Calculated properties

formula; symmetry; system; theory; remark; result; expt.
YGe3; Cmcm; -2% uniaxial strain along [010]; PBEsol; -; "density of states within about 0.2 eV of the Fermi level 0.330 states/eV per atom; energy relative to the unstrained cell 3.146 meV/atom; uniaxial stress, positive in tension -2.479 GPa"; -
carbon disulphide; R-3c, No. 167; under 2 GPa pressure; r²SCAN+D3(BJ); -; calculated band gap 2.60 eV; -
Pt2V2S6TeSe; Cm, No. 8; -; r²SCAN+D3(BJ); -; net moment 0.17 μB per atom; -
Cd2Pb4Se3STe2; Cm, No. 8; -; r²SCAN; -; "mean distance from Se to its 6 nearest neighbours 3.048 Å; mean distance from S to its 6 nearest neighbours 2.935 Å"; -
CaTi2Pt2; I4/mmm; -; r²SCAN; -; energy of formation -0.90 eV per atom; -
MoPt2-type Pt2V; -; -; r²SCAN; -; volume 14.4 Å³ per atom; volume = 14.39 Å³/atom (diffraction)
AgYBaSTe2; Cmcm, No. 63; -; PET-OMAD-S (machine-learned potential); -; volume 28.1 Å³ per atom; -
Ru2ScP2; I4/mmm, No. 139; -; optB88-vdW; -; calculated band gap 0.00 eV; -
Br4I3Cl; Imm2; -; r²SCAN+D3(BJ); doubtful: it relaxed to a cell whose proportions differ from the given one's by over 8%; mean electron mass 0.86 electron masses; -
AlAg2Y; P6_3/mmc, No. 194; -; HSE06; -; calculated band gap 0.00 eV; -
TaHfC2; Pmmn, No. 59; -; r²SCAN; -; energy of formation -0.97 eV per atom; -
BaBi; P-62m; -; AK13; -; mean electron mass 0.20 electron masses; -
SnSe; P3m1; -2.4% biaxial strain in the (0001) plane; rVV10; doubtful: it relaxed to a cell whose proportions differ from the given one's by over 8%; calculated band gap 0.00 eV; unstrained SnSe (orthorhombic, Pnma): band gap = 0.9 eV
PdTi; P4/nmm, No. 129; -; PBEsol; -; energy of formation -0.53 eV per atom; -
Ga3AlRh6Fe2; I4mm, No. 107; -; r²SCAN; -; "density of states within about 0.4 eV of the Fermi level 0.424 states/eV per atom; spin polarisation near the Fermi level -44.02 %; highest zone-centre vibration of the computed cell 322.4 cm⁻¹; largest spin moment on one atom 3.439 μB; energy of mixing from FeRh3Al2 and FeRh3Ga2 in the P4/mmm structure 0.349 meV/atom"; -
Al4Ni2IrRh; Pmm2, No. 25; -; PBEsol; -; elastic Debye temperature 383.3 K; -